Calculated properties

Compound, Space group, Case, experiment, Functional, Atomic volume [Å³ per atom]
LuBa₂PO₆, Fm3̄m, +0.8% biaxial strain in the (001) plane, -, DFT (r2SCAN), 13
WH, P63/mmc, -1.5% biaxial strain in the (0001) plane, -, LAK, 9
MgSiO₃, Pmma, -, MgSiO3 (Pbca): volume = 10.42 Å³/atom (diffraction), rev-vdW-DF2, 11
TiFe4Au, F-43m, -, -, EAM (force field), 13
GaNiBa, P6̄m2, -, -, DFT-LDA, 23
PbCl₄, I4̄2m, at 6 GPa, "PbCl4 (C2/c) at ambient pressure: volume = 30.40 Å³/atom (150 K, diffraction)", r2SCAN+D3(BJ), 24
BiNi₄Mn₄Sb₃, P4̄3m, -, -, PET-OMat-S (machine-learned potential), 18
Sn7C, P-43m, -, -, r2SCAN+rVV10, 29
In₂Rh, Fm3̄m, -, -, PET-MAD-S 1.6 (machine-learned potential), 21
VSb2, I4/mcm, -2% biaxial strain in the (110) plane, "unstrained VSb2 (I4/mcm): volume = 20.18 Å³/atom (293 K, diffraction)", hybrid DFT (HSE06), 19
In3Ga2P3As2, Imm2, -1% biaxial strain in the (001) plane, -, hybrid DFT (HSE06), 24
GaAgPtPd, I4/mmm, +2% biaxial strain in the (001) plane, -, HISS, 16
In4Al2PSb5, P3m1, +1.5% biaxial strain in the (0001) plane, -, r2SCAN+SOC, 32
GaSb4As5, Cm, -, -, DFT (r2SCAN), 35
Ag2ZnSiS4, I-4, -, -, r2SCAN+D3(BJ)-ATM, 21
V₃Ta₂, Fmmm, at 4 GPa, -, hybrid DFT (HSE06), 15